{"formula": "tetragonal Cs3ZnCl5", "sg": "I4/mcm, no. 140", "xc": "PBEsol", "volume [Å³/atom]": 33.2, "expt.": "volume 34.39 Å³/atom (292 K, diffraction)"}
{"formula": "CoNiAu2Sn4", "sg": "P2/m", "case": "+3% biaxial strain in the (100) plane", "xc": "PBEsol", "volume [Å³/atom]": 19.8}
{"formula": "VGeSi", "sg": "Fdd2", "case": "+1.5% uniaxial strain along [100]", "xc": "PET-OMat-S (machine-learned potential)", "volume [Å³/atom]": 13.9}
{"formula": "orthorhombic potassium metaniobate (KNbO3)", "sg": "Amm2, no. 38", "case": "starting from the Pm structure", "xc": "MACE-MPA-0+D3(BJ) (machine-learned potential)", "volume [Å³/atom]": 13.4, "expt.": "volume 12.94 Å³/atom (diffraction)"}
{"formula": "wurtzite gallium(III) antimonide", "sg": "P6_3mc, no. 186", "xc": "PET-OMat-S (machine-learned potential)", "volume [Å³/atom]": 30.0}
{"formula": "monoclinic ordered Hf0.5Ti0.5Cl4", "sg": "P2, no. 3", "xc": "PET-MAD-S 1.6+D3(BJ) (machine-learned potential)", "volume [Å³/atom]": 26.0}
{"formula": "tetragonal yttrium orthoniobate (YNbO4)", "sg": "I-4m2, no. 119", "xc": "MACE-MPA-0 (machine-learned potential)", "volume [Å³/atom]": 15.3, "expt.": "YNbO4 (C2/c): volume 12.22 Å³/atom (diffraction)"}
{"formula": "InS", "sg": "P-6m2", "xc": "PBE+D3(BJ)", "volume [Å³/atom]": 26.2, "expt.": "InS (Pnnm): volume 23.29 Å³/atom (diffraction)"}
{"formula": "trigonal RuCoNiAl6", "sg": "P-3m1, no. 164", "case": "33% unlike-species pairs, P-3m1 ordering", "xc": "PET-OMat-S (machine-learned potential)", "volume [Å³/atom]": 15.7}
{"formula": "Pd", "sg": "Im-3m", "xc": "r²SCAN", "volume [Å³/atom]": 15.1, "expt.": "Pd (Fm-3m): volume 14.71 Å³/atom (diffraction)"}
{"formula": "orthorhombic Ba10InAl10Bi", "sg": "Pmm2, no. 25", "case": "+1.6% equibiaxial strain in (001)", "xc": "r²SCAN", "volume [Å³/atom]": 33.7}
{"formula": "cubic elemental iron (Fe)", "sg": "Fm-3m, no. 225", "xc": "PET-OMat-S (machine-learned potential)", "volume [Å³/atom]": 10.3, "expt.": "volume 11.58 Å³/atom (diffraction)"}
{"formula": "zincblende hafnium(IV) carbide", "sg": "F-43m, no. 216", "xc": "PBE", "volume [Å³/atom]": 16.0}
{"formula": "monoclinic BaCuB2O5", "sg": "C2, no. 5", "case": "+1.5% equibiaxial strain in (001)", "xc": "PET-OMat-S (machine-learned potential)", "volume [Å³/atom]": 13.9, "expt.": "unstrained BaCuB2O5 (C2): volume 13.04 Å³/atom (diffraction)"}
{"formula": "TiNbRu2", "sg": "P4/mmm", "xc": "r²SCAN", "volume [Å³/atom]": 15.1}
{"formula": "trigonal Be2TaScSi2", "sg": "P-3m1, no. 164", "case": "at 4 GPa", "xc": "PBE", "volume [Å³/atom]": 13.4}
{"formula": "trigonal ordered Mg0.25Hg0.25Zn0.5O", "sg": "P3m1, no. 156", "xc": "LDA", "volume [Å³/atom]": 12.4}
{"formula": "TiZr2NbSi4", "sg": "Pmm2", "xc": "PBEsol", "volume [Å³/atom]": 16.2}
{"formula": "CoCu", "sg": "P-3m1", "xc": "EAM (force field)", "volume [Å³/atom]": 11.5}
{"formula": "tetragonal NbCoAl2", "sg": "I-4m2, no. 119", "xc": "r²SCAN", "volume [Å³/atom]": 14.3}
{"formula": "tetragonal Na2La2SbCl5", "sg": "I4/mmm, no. 139", "case": "at 8 GPa", "xc": "SevenNet-l3i5+D3(BJ) (machine-learned potential)", "volume [Å³/atom]": 26.9}
{"formula": "rhombohedral LiVC2O6", "sg": "R-3, no. 148", "xc": "PBE+U", "volume [Å³/atom]": 9.7}
{"formula": "trigonal ordered MoS0.25Se1.75", "sg": "P3m1, no. 156", "xc": "GFN1-xTB (tight binding)", "remark": "doubtful: it relaxed to a cell whose proportions differ from the given one's by over 8%", "volume [Å³/atom]": 20.0}
{"formula": "orthorhombic ordered Si0.375Ge0.625", "sg": "Pmm2, no. 25", "case": "-1.5% equibiaxial strain in (100)", "xc": "r²SCAN", "volume [Å³/atom]": 21.2}
{"formula": "Si", "sg": "Ia-3", "xc": "r²SCAN", "volume [Å³/atom]": 18.3, "expt.": "volume 18.26 Å³/atom (diffraction)"}
{"formula": "beta-brass (CuZn)", "sg": "Pm-3m", "xc": "PET-OMat-S (machine-learned potential)", "volume [Å³/atom]": 13.0, "expt.": "volume 12.77 Å³/atom (diffraction)"}
{"formula": "LaRu3Si2", "sg": "P6/mmm", "case": "+4.5% biaxial strain in the (0001) plane", "xc": "PET-MAD-S 1.6 (machine-learned potential)", "volume [Å³/atom]": 16.6, "expt.": "unstrained LaRu3Si2 (P63/m): volume 16.55 Å³/atom (diffraction)"}
{"formula": "GaB3N2P2", "sg": "R3m", "xc": "rev-vdW-DF2", "volume [Å³/atom]": 10.3}
{"formula": "SnGe3Si12", "sg": "R3m", "case": "+1.5% biaxial strain in the (0001) plane", "xc": "PBEsol", "volume [Å³/atom]": 21.8}
{"formula": "double perovskite ScPb2SbO6", "xc": "MACE-MPA-0 (machine-learned potential)", "volume [Å³/atom]": 13.8}
{"formula": "monoclinic Al2GaN3", "sg": "Cm, no. 8", "xc": "PBE", "volume [Å³/atom]": 11.0}
{"formula": "InGaPSb", "sg": "P3m1", "xc": "PET-OMat-S (machine-learned potential)", "volume [Å³/atom]": 28.4}